| Compound | Symmetry | Functional | Theoretical band gap [eV] | experiment |
|---|---|---|---|---|
| Cs2In2O3 | R32 | evGW0 | 2.89 | - |
| SiS2-type beryllium chloride | - | r2SCAN+rVV10 | 6.96 | - |
| barium tellurite (BaTeO3) | R3c | TASK | 4.36 | BaTeO3 (P21/m): band gap 3.7 eV (powder, diffuse reflectance) |
| Na2WO4 | Fd-3m | r2SCAN+rVV10 | 5.71 | - |
| ScBr2Cl | Immm | TASK | 3.38 | - |
| MgBe2Se3 | Cc | r2SCAN+rVV10 | 3.09 | - |
| PbThMo10Re2Se6S10 | P-1 | r2SCAN meta-GGA | 1.10 | - |
| NaIrO2 | R-3m | HSE06 hybrid DFT | 3.21 | - |